Computed values

Crystal  Space group  Functional  Volume [Å^3/atom]  experimental value
Pb2Cs4Cl4I3Br  #38  optB88-vdW  42  -
W2SnS4Se2  P1  rev-vdW-DF2  21  -
W4Hf5  #139  DFT-PBEsol  18  -
HoH3O3  #176  PET-OMat-S (machine-learned potential)  9  volume = 8.63 Å³/atom (diffraction)
Ag2GeSbS4  Pmn21  r²SCAN+D3(BJ)-ATM  22  -
NiPdCaSrAs4  #1  DFT-PBEsol  20  -
Nb3B2  P4/mbm  DFT (r2SCAN)  13  -
NbYb2AsO8  #119  DFT (r2SCAN)  13  -
AlCr6Ge  #200  DFT (r2SCAN)  12  -
WCr3Ag2Sc2O16  #115  DFT-PBEsol  13  -
FeAlV6N2  #38  SG4  11  -
PtTl2Cl5Br  #107  DFT-PBEsol  26  -
CdNa4As2  #166  DFT (r2SCAN)  28  -
wurtsalt ZrZnN2  -  hybrid DFT (HSE06)  12  -
AlGa2P3  #119  PET-OMAD-S (machine-learned potential)  20  -
W4ZrHf  #216  DFT (LDA)  18  -
Ni6PtPd5Fe2Mn2  #69  DFT-PBEsol  13  -
Au2Cs3I  #15  DFT-PBEsol  49  -
Lu6PS4  #63  DFT-PBEsol  20  -
PtNi2Co8  #12  PET-OMat-S (machine-learned potential)  11  -
Al3Pd4Ti  #166  DFT (r2SCAN)  15  -
CoLaC2  #9  MACE-MPA-0 (machine-learned potential)  14  -
LaSF  P4/nmm  DFT-PBEsol  18  volume = 19.09 Å³/atom (diffraction)
InAu2Cu2Sb  #44  DFT (r2SCAN)  18  -